Computed values

hcp Hf (space group P63/mmc) was studied in r2SCAN meta-GGA, where its shear modulus equals 62 GPa and its Young's modulus equals 157 GPa. Experiment gives Hf (P63/mmc) a shear modulus of 54.7 GPa (298 K, ultrasonic interferometry) and a Young's modulus of 137 GPa (alpha, hcp, 293 K).